1. Li6MnCl8 (lithium manganese chloride) (Fm-3m, cubic): RPBE compression modulus 23 GPa
2. K2La2Sb2O (Imm2): MACE-MPA-0 (machine-learned potential) compression modulus 35 GPa
3. pyrite-type Se2Zn, [110] axis strained uniaxially by -3%: GGA-PBEsol (remark: doubtful: the k-points may have missed a band edge, or a crossing of bands) electron effective mass 0.41 m_0
4. Sr2MnVO6 (strontium manganese vanadium oxide) (Fm-3m, cubic): CHGNet 0.3.0 (machine-learned potential) frequency of the lowest Γ-point optical mode (negative values denote imaginary frequencies) -121.7 cm-1
5. AsBrMnZn (P3m1, trigonal), 4 GPa: DFT-LDA density of states N(E) averaged over approximately EF ± 0.2 eV 0.417 states/eV per atom, avg. Fermi velocity vF 3.897 10⁵ m/s, spin polarisation near the Fermi level -32.51 %, maximum spin magnetic moment on a single atom 4.228 μB
6. Sr4MoCr3O12 (strontium molybdenum chromium oxide) (P4/mmm, tetragonal): PBE+U a-axis lattice constant 5.542 Å, lattice parameter c 7.950 Å
7. ReSSe, 2D sheet: GGA-PBEsol (remark: doubtful) electron work function 4.32 eV
8. yavapaiite (FeKO8S2): PBE+U formation enthalpy -2.00 eV/atom [observed: formation enthalpy = -2042 kJ/mol (powder, 298 K, high-temperature oxide melt drop solution calorimetry)]
9. NbTaW2Mo4 (R-3m): PET-OMat-S (machine-learned potential) polycrystalline shear modulus in the Voigt-Reuss-Hill approximation 103.9 GPa, Hill-averaged Young's modulus 273.3 GPa, elastic stiffness c11 380.0 GPa, elastic stiffness c12 174.8 GPa, elastic stiffness c13 186.6 GPa, elastic stiffness c33 369.1 GPa
10. MgYGaO4 (magnesium yttrium gallium oxide) (I4mm, tetragonal): MACE-MPA-0+D3(BJ) (machine-learned potential) frequency of the lowest Γ-point optical mode (negative values denote imaginary frequencies) -193.7 cm-1
11. Bi2GeSTe3, 2D sheet, uniaxial strain of +4.5% in the sheet plane, transverse to the shortest primitive vector: LAK (remark: doubtful) ionization potential 5.38 eV
12. SnSi2Ge3 (P3m1), +3% biaxial strain in the (0001) plane, other dimensions held: PET-OMAD-S (machine-learned potential) energy relative to the unstrained structure 18.88 meV atom⁻¹, average of the two in-plane principal stresses (tension taken as positive) 4.033 GPa
13. RhCo (P-6m2): MACE-MPA-0 (machine-learned potential) polycrystalline shear modulus in the Voigt-Reuss-Hill approximation 114.2 GPa, Hill-averaged Young's modulus 294.8 GPa, largest normal-mode wavenumber at the simulation cell's Brillouin-zone center 253.7 cm-1, energy relative to the P63/mmc ordering -0.093 meV atom⁻¹
14. BaHfIr6Si4 (P6/mmm): MACE-MPA-0 (machine-learned potential) (remark: without LO-TO splitting) ω_max(Γ) 465 cm-1
15. C2Cr3N (P-62m, hexagonal), +1.6% (0001) biaxial strain: LDA (VWN) (remark: doubtful) computed band gap 0.00 eV
16. ordered Cd0.5Zn0.5Te (P3m1, trigonal), 6 GPa: bond-order (force field) frequency of the lowest Γ-point optical mode (negative values denote imaginary frequencies) 61.52 cm-1
17. SnZrO3 (tin zirconium oxide) (Pm-3m, cubic): RPBE polycrystalline shear modulus in the Voigt-Reuss-Hill approximation 71.77 GPa, Hill-averaged Young's modulus 185.2 GPa, elastic stiffness c11 268.0 GPa, elastic stiffness c12 86.85 GPa, elastic stiffness c44 61.39 GPa
18. ordered Ta0.5Nb0.5P (Pmm2, orthorhombic), [100] axis strained uniaxially by +1%: DFT-LDA density of states N(E) averaged over approximately EF ± 0.2 eV 0.195 states/eV per atom, energy relative to the unstrained structure 1.049 meV atom⁻¹, uniaxial stress σ (positive in tension) 2.235 GPa
19. AgAuMn2F6 (silver gold manganese fluoride) (P-1, triclinic): PBE+U a-axis lattice constant 5.898 Å, lattice constant b 5.989 Å, lattice parameter c 8.277 Å
20. ilmenite CdSnO3 (R-3): GGA-PBEsol (remark: doubtful) directionally averaged hole effective mass (harmonic mean) 2.544 m_0
21. Y2CuO4 (yttrium copper oxide) (I4/mmm, tetragonal), 8 GPa: DFT-LDA (remark: doubtful) density of states N(E) averaged over approximately EF ± 0.2 eV 0.096 states/eV per atom
22. Co4HfZrSi4 (C2/m): r²SCAN computed band gap 0.00 eV
23. AuCuSb2 (Cmmm, orthorhombic), lattice fixed to that of AgSb2Au: MS2 density of states N(E) averaged over approximately EF ± 0.2 eV 0.405 states/eV per atom, avg. Fermi velocity vF 11.81 10⁵ m/s
24. MgCuW2O8 (magnesium copper tungsten oxide) (P2, monoclinic): PET-OMat-S (machine-learned potential) frequency of the lowest Γ-point optical mode (negative values denote imaginary frequencies) 100.3 cm-1
25. Ni3Fe intermetallic (R-3m, rhombohedral): GGA-PBE a-axis lattice constant 2.502 Å, lattice parameter c 24.58 Å, volumetric mass density 8.668 g cm⁻³, avg. NN distance rNN 2.502 Å, minimum nearest-neighbour distance for Ni 2.502 Å
26. ordered Ga0.5In0.5P0.5Sb0.5 (Pmm2, orthorhombic): MACE-MPA-0 (machine-learned potential) compression modulus 53 GPa
27. MoNi3 intermetallic (Pmmn, orthorhombic): MACE-MPA-0 (machine-learned potential) formation enthalpy -0.10 eV/atom
28. ScGaN2 (R-3m), +1% biaxial strain in the (0001) plane: GGA-PBE (0001) out-of-plane strain -0.440 %
29. PbO (Fm-3m): GGA-PBEsol compression modulus 99 GPa [observed: PbO (massicot, Pbcm): bulk modulus = 22.7 GPa (single crystal, isothermal, single-crystal XRD compression)]
30. GaSn intermetallic (Imm2, orthorhombic): GGA-PBE density of states N(E) averaged over approximately EF ± 0.2 eV 0.495 states/eV per atom
31. Pt10AuAlP2 (Pmmm), +0.75% biaxial strain in the (001) plane: GGA-PBE V/N 15.7 Å^3/atom
32. MoPb2 intermetallic (P6_422, hexagonal): DFT-LDA computed band gap 0.00 eV